Simulation summary

DFT-PBEsol predicts that Ge2O8SiSn (space group Cmmm) has an average volume per atom of 9.7 Å^3/atom. DFT-PBEsol gives IrSi8Ti7 (space group Pm) (biaxially strained by -1% in the (001) plane) an average volume per atom of 14.2 Å^3/atom. SevenNet-l3i5 (machine-learned potential) predicts that AuSbSn8 (space group C222) has an enthalpy of formation of 0.00 eV per atom. DFT-r2SCAN gives Rb2PbSeSO6 (space group R-3m) an average volume per atom of 18.3 Å^3/atom. DFT-PBE gives Cd2Sc2InGaO8 (space group C2/m) (-1% biaxial strain in the (010) plane) an elastic strain energy of 2.129 meV atom⁻¹ and a mean in-plane stress σ∥ (positive = tensile) of -2.356 GPa. r2SCAN+D3(BJ) gives AlAs (space group Pa-3) a Voigt–Reuss–Hill shear modulus of 51.21 GPa, an E_VRH of 125.6 GPa, an elastic stiffness c11 of 141.8 GPa, an elastic stiffness c12 of 43.95 GPa and an elastic stiffness c44 of 52.80 GPa. Measurements on AlAs (F-43m) find a shear modulus of 44 GPa and a Young's modulus of 116 GPa. HSE06@PBE gives Ge6SSe2Te3 (space group C2) (+1% biaxial strain in (001), no Poisson relaxation) (remark: doubtful: the step to a band edge, which was taken from another method's bands, may not hold here) a theoretical lowest direct band-gap energy E_dir of 0.641 eV. r2SCAN+D3(BJ)-ATM gives BiO5P (space group Cc) an average volume per atom of 13.8 Å^3/atom. PET-MAD-S 1.6 (machine-learned potential) gives BeBiLi (space group P63/mmc) an elastic stiffness c44 of 7.13 GPa and a VRH Poisson's ratio of 0.263. PET-MAD-S 1.6+D3(BJ) (machine-learned potential) gives 2H delafossite CuInO2 (biaxially strained by +0.8% in the (11-20) plane) a softest optical mode frequency at q = 0 (negative if unstable) of 36.86 1/cm. DFT-r2SCAN gives AlAsIn2P2 (space group P3m1) (at 2 GPa) a theoretical electronic band gap of 1.61 eV. DFT-PBEsol predicts that CsKCl2 (space group R-3m) (at 2 GPa) has a lattice parameter along the a axis of 4.460 Å, a cell length c of 22.44 Å, a density of 3.131 g/cm3, a nearest-neighbor distance averaged over all atoms of 3.123 Å, a minimum distance from Cs to its nearest neighbors of 3.314 Å and a maximum distance from Cs to its first-shell neighbors of 3.314 Å. DFT-PBE gives Cl6Cs2Ru (space group Fm-3m) (uniaxial strain ∥ [001]: +1.5%, transverse dimensions constant) a magnetic moment per atom of 0.22 μB/atom. AM05+SOC gives pyrite-type SnO2 (space group Pa-3) a theoretical electronic band gap of 0.56 eV. When SnO2 (tetragonal, P42/mnm) is measured, the band gap is 3.54 eV (300 K). PBE+D3(BJ) gives In3SSeTe (space group Cm) (biaxially strained by +1% in the (100) plane) an average volume per atom of 31.1 Å^3/atom. PW91 gives CdHgS4Zn2 (space group P3m1) a hole effective mass mh* harmonically averaged over directions of 0.315 m0. optB88-vdW predicts that Ca2MoO8W (space group C2) (-3.6% [010] uniaxial strain) has a hole effective mass mh* harmonically averaged over directions of 3.247 m0. rev-vdW-DF2 predicts that GeO4Sn3 (space group C2/m) (-1.5% [001] uniaxial strain) has a theoretical electronic band gap of 0.26 eV. PET-MAD-S 1.6 (machine-learned potential) predicts that GaIn2P2Sb (space group P3m1) has an incompressibility of 59 GPa. PBE+D3 predicts that C2O6Sn (space group C222) (remark: doubtful: it includes the strain energy of another functional's geometry) has an enthalpy of formation of -0.84 eV per atom. DFT-PBE predicts that GeSi4 (space group R3m) (uniaxial strain ∥ [0001]: +2%, transverse dimensions constant) has an elastic strain energy of 4.489 meV atom⁻¹ and a σ_uniaxial (tensile > 0) of 3.434 GPa. CHGNet 0.3.0 (machine-learned potential) predicts that wurtzite AlSb (space group P63mc) (biaxially strained by +2.4% in the (0001) plane) has an average volume per atom of 30.7 Å^3/atom. In the lab, unstrained AlSb (F-43m) shows a volume of 28.86 Å³/atom (diffraction). rev-vdW-DF2 gives rock-salt SnTe (space group Fm-3m) an average volume per atom of 32.5 Å^3/atom. When it is measured, the volume is 31.55 Å³/atom (diffraction). DFT-r2SCAN predicts that HgMnSe2 (space group P3m1) has a largest local magnetic moment (spin contribution) of 4.415 μB. PET-OMat-S (machine-learned potential) predicts that Ba3Pb2S2Sr3 (space group P-4m2) has an enthalpy of formation of -1.02 eV per atom. DFT-PBE gives GeSi5N8 (space group R-3m) (at 6 GPa) a lattice parameter along the a axis of 5.523 Å, a cell length c of 13.60 Å, a density of 4.509 g/cm3, a nearest-neighbor distance averaged over all atoms of 1.814 Å, a minimum distance from N to its nearest neighbors of 1.774 Å and a maximum distance from N to its first-shell neighbors of 1.953 Å. DFT-PBE predicts that PdPtTe2 (space group P-3m1) (+2.4% [1-100] uniaxial strain) has an average volume per atom of 22.3 Å^3/atom. DFT-PBE gives MoSi4Ti3 (space group Pm) (+3% [010] uniaxial strain) a mean density of states in a window of roughly ±0.2 eV centred on EF of 0.703 states/eV per atom, an elastic strain energy of 6.535 meV atom⁻¹ and a σ_uniaxial (tensile > 0) of 4.367 GPa. PET-OMat-S (machine-learned potential) gives MgZnSe2 (space group P3m1) an average volume per atom of 25.3 Å^3/atom. DFT-PBEsol predicts that TiTaNbN3 (space group Pmm2) (+2% uniaxial strain along [001], other dimensions held) has a nearest-neighbor distance averaged over all atoms of 2.191 Å, a minimum distance from Ta to its nearest neighbors of 2.188 Å and a maximum distance from Ta to its first-shell neighbors of 2.205 Å. DFT-PBEsol predicts that HfO6Sr2Ti (space group Pmm2) (+2.4% biaxial strain in (001), no Poisson relaxation) has an elastic strain energy of 17.64 meV atom⁻¹ and a mean in-plane stress σ∥ (positive = tensile) of 8.921 GPa. DFT-PBEsol gives LiNaPd6 (space group C2/m) (biaxially strained by -2% in the (001) plane) an average volume per atom of 14.4 Å^3/atom.